MnCuSeI [Pmm2] was studied in HSE06, where its calculated band gap equals 2.66 eV.
Within r2SCAN, LiNaSiO3 [Cc] is found to have a calculated least direct gap of 5.46 eV.
Within r2SCAN, Rh2BaSi2 [I4/mmm] is found to have a shear modulus of 52 GPa and a Young's modulus of 126 GPa.
BiPdCa [Pnma] was studied in r2SCAN, where its volume equals 24.2 Å³/atom.
Al3ScO6 [R3] was studied in HSE06, where its calculated least direct gap equals 7.27 eV, its density equals 4.01 g/cm³ and its energy above competing phases equals 56 meV/atom.
Li2NaPO4 [Cmc2_1] was studied in r2SCAN, where its net magnetic moment equals 0.00 μB/atom.
Experimentally, GdBO3 (C2/c) has a saturation moment per atom of 1.32 μB (powder, 2 K, magnetisation saturated in 9 T). Within PBE, gadolinium borate [P2_12_12_1] is found to have a net magnetic moment of 0.00 μB/atom.
TaNaTeO6 [P2_1] was studied in r2SCAN, where its volume equals 12.2 Å³/atom.
Within PBE, Cs6HgBi2 [Fm-3m] is found to have a net magnetic moment of 0.13 μB/atom.
SnPd2U [I4/mmm] was studied in r2SCAN, where its density equals 11.77 g/cm³, its energy above competing phases equals 15 meV/atom, its cohesive energy equals 4.80 eV/atom and its states at Fermi level equals 0.95 per eV per atom.
Within PBE, LiRbO [Pnma] is found to have a density of 3.38 g/cm³, an energy above competing phases of -5 meV/atom and a cohesive energy of 3.21 eV/atom.
NiCo3Mn2Ge2 [Pn-3m] (double counting: fixed, kelvin: 600) was studied in PBEsol+DMFT at 600 K with a fixed double counting, paramagnetic, where its paramagnet's gap by DMFT equals 0.0 eV, its paramagnet's largest lasting local moment along one axis by DMFT equals 3.5 μB and its largest instantaneous local moment along one axis by DMFT equals 3.64 μB.
Within PBEsol, Sr4Mn4O11 [Amm2] is found to have a largest atomic moment of 2.50 μB, a magnetisation of 0.00 T and a lead of parallel spins over the best other order of -254 meV per magnetic atom.
Within HSE06, 2H-TaLiSe2 is found to have a calculated least direct gap of 1.80 eV.
Within r2SCAN+rVV10, CaBaP2O6 [P312] is found to have a formation energy of -2.89 eV/atom.
Within HSE06, ScLiPN3 [Cc] is found to have a volume of 11.0 Å³/atom.